Calculated properties

Task: estimate the DFT (r2SCAN) result for trigonal BaSi2 (under uniaxial strain of +0.8% in the [11-20] direction).
Answer: volume per atom 26 Å³ per atom
In the lab, unstrained BaSi2 (P-3m1) shows a volume of 25.20 Å³/atom (diffraction).

Q: What does PBEsol+DMFT give for V3Si4C7 in R3m (at 7.5 GPa)?
A: The largest persistent d-electron local moment in the paramagnet is 0.200 μB, the largest equal-time local magnetic moment of any d shell is 1.715 μB and the quasiparticle mass enhancement factor m*/mb is 1.171.

Q: What does DFT (PBEsol) give for SnSi6C3Ge4 in #8 (under uniaxial strain of +0.75% in the [100] direction)?
A: The mean density of states in a window of roughly ±0.4 eV centred on EF is 0.190 states/eV per atom.

Q: What does MACE-MPA-0 (machine-learned potential) give for SnWO5 in C2?
A: The K0 is 120 GPa.